Computed values

When tetragonal NdMnSi (P4/nmm) is calculated with r2SCAN, the volume is 21.0 Å³/atom.
When claudetite (As2O3) (P21/c) is calculated with r2SCAN+rVV10, the volume is 15.3 Å³/atom. In experiments on it, the volume is 15.41 Å³/atom (diffraction).
We ran r2SCAN on La2Hf2O7 pyrochlore and found that its volume is 14.2 Å³/atom.
When monoclinic CdZn23Ga24O24N24 (Cm) is calculated with r2SCAN, the volume is 11.8 Å³/atom.